Crystal, Symmetry, System, expt., Method, Remark, Result
rock salt CeS, -, -, bulk modulus = 82 GPa, BLYP, -, bulk modulus 62 GPa
3R-AgInO2, -, geometry: r2SCAN, "smallest direct gap = 3.0 eV (3-layer polytype, powder, diffuse reflectance)", HSE06, -, calculated least direct gap 2.52 eV
CaF2, Fm-3m, -, "shear modulus = 42.7 GPa (298 K, ultrasonic pulse superposition), Young's modulus = 110 GPa, Poisson's ratio = 0.29 (fluorite), C11 = 170.78 GPa (single crystal, 293 K), C12 = 44.01 GPa (single crystal)", vdW-DF2, -, isotropic shear modulus 39.0 GPa; isotropic Young's modulus 101 GPa; isotropic Poisson's ratio 0.292; elastic constant C11 156 GPa; elastic constant C12 43.0 GPa; elastic constant C13 43.0 GPa
AgNbO3, Pbcm, -, -, revPBE, -, formation energy -1.7 eV/atom
cubic Y2O3, Ia-3, geometry: r2SCAN, band gap = 5.6 eV (approximate value), G0W0@PBE, -, calculated least direct gap 5.99 eV
inverse spinel MgFe2O4, Imma, -, "MgFe2O4 (spinel, Fd-3m): saturation moment per atom = 0.157 μB (extrapolated to 0 K)", revPBE, -, magnetic moment 0.0 μB/atom
B2 HoRh, -, -, -, r²SCAN0, 4f moments left out, spin moment of Rh 0.44 μB
Sc3CrO6, R-3, -, -, HSE06+D3, without LO-TO splitting, highest zone-center phonon 728 cm-1
galena (PbS), Fm-3m, geometry: r2SCAN-rVV10, "smallest direct gap = 0.41 eV (rocksalt, 300 K, direct)", B3LYP, -, calculated least direct gap 1.28 eV
PbSiO3, P2/c, -, -, PBE0, -, calculated least direct gap 5.06 eV
pyrite-type OsTe2, -, -, volume = 21.81 Å³/atom (diffraction), HSE06, -, volume 22 Å³/atom
In6S7, P21/m, -, band gap = 0.93 eV (optical band-edge spectroscopy), vdW-DF2, -, calculated least direct gap 0.50 eV
chalcopyrite CuInS2, -, -, a = 5.523 Å (chalcopyrite), rVV10, -, lattice constant a 5.600 Å; lattice constant c 11.291 Å
rutile GeO2, -, -, "bulk modulus = 247 GPa (powder, diamond-anvil X-ray diffraction)", r²SCAN0, -, bulk modulus 284 GPa
wurtzite InN, -, -, "C12 = 104 GPa (298 K); InN (P63mc): C11 = 225 GPa (film, grazing-incidence inelastic x-ray scattering), C13 = 108 GPa (film, grazing-incidence inelastic x-ray scattering)", r²SCAN+rVV10, -, isotropic shear modulus 55.6 GPa; isotropic Young's modulus 148 GPa; isotropic Poisson's ratio 0.329; elastic constant C11 226 GPa; elastic constant C12 115 GPa; elastic constant C13 96.0 GPa
α-P4S3, Pnma, -, "formation enthalpy = -155 kJ/mol, or -0.229 eV/atom (298 K, relative to red phosphorus)", r²SCAN, -, formation energy -0.2 eV/atom
Eu3Fe5O12 garnet, -, -, "saturation moment per atom = 0.139 μB (garnet, 0 K)", r²SCAN0, -, magnetic moment 0.7 μB/atom
ThCr2Si2-type LaPd2As2, -, -, -, r²SCAN+D4, -, volume 19 Å³/atom
CoBr2, P-3m1, -, bulk modulus = 24.9 GPa, r²SCAN0, -, bulk modulus 16 GPa
K3SbS4, Cmc21, -, -, PBEsol, the highest polar mode's, TO phonon at Γ 366 cm⁻¹
A-type Ce2O3, -, -, Ce2O3 (P321): volume = 15.80 Å³/atom (diffraction), BEEF-vdW, -, volume 16 Å³/atom
alpha-VIr, Cmmm, -, -, LAK, -, spin moment of V 0.62 μB
CrSb2, Pnnm, -, "ordered moment = 1.94 μB (marcasite/loellingite type, for Cr, 4 K, neutron diffraction)", r²SCAN0, -, spin moment of Cr 3.60 μB
KV4O10, Cmcm, -, -, BEEF-vdW, in its own antiferromagnetic order, magnetic moment 0.0 μB/atom